Computed values

rhombohedral La2CoAlO6 (space group R-3, #148), (11-20) facet, slab thickness = 10.7 Å | HISS | computed smallest direct gap: 4.128 eV
Cd2SPo (space group I-42d) | HSEsol | computed smallest direct gap: 0.631 eV
tetragonal TiSiO4 (space group P-421m, #113), (1 0 0) facet, slab thickness = 10.9 Å | HSE12 | computed smallest direct gap: 4.169 eV
rhombohedral ordered BaS0.25Se0.75 (space group R-3m, #166), (11-20) facet, slab thickness = 9.2 Å | HISS | computed smallest direct gap: 3.210 eV
hexagonal PbS (space group P63/mmc, #194), (11-20) facet, slab thickness = 4.1 Å | DFT-LDA | computed smallest direct gap: 1.696 eV; vs observed: bulk PbS (rocksalt, Fm-3m): smallest direct gap = 0.41 eV (300 K, direct)
Sr2Pb (space group Pnma), (001) surface, 20.2 Å film | HSE06 hybrid DFT (remark: doubtful: the gap is so narrow that the bands may be crossed or inverted) | computed smallest direct gap: 0.123 eV
rhombohedral PbBi2Po4 (space group R-3m, #166), nanosheet, number of layers: 2 | HISS | computed smallest direct gap: 0.638 eV | hole mass (harmonic mean over directions): 0.342 m_e
rhombohedral LiNbO2 (space group R3m, #160), (11-20) facet, slab thickness = 10.1 Å | DFT (PBEsol) | computed smallest direct gap: 0.276 eV
orthorhombic Al2BAs3 (space group Imm2, #44), (0 1 0) facet, slab thickness = 17.1 Å | LAK | computed smallest direct gap: 1.394 eV
orthorhombic Sc2S3 (space group Fddd, #70) | DFT (PBEsol) | computed smallest direct gap: 0.851 eV; vs observed: optical gap = 2.53 eV (at an unstated temperature, by diffuse reflectance, on a powder)
monoclinic YSc2N3 (space group P21/m, #11), (1 0 0) facet, slab thickness = 5.6 Å | HISS | computed smallest direct gap: 1.454 eV
Rb2AgRhCl6, thin (10-10)-oriented layer, with a thickness of about 12 Å, orientation given in the ordered crystal's own axes | DFT (PBEsol) | computed smallest direct gap: 1.460 eV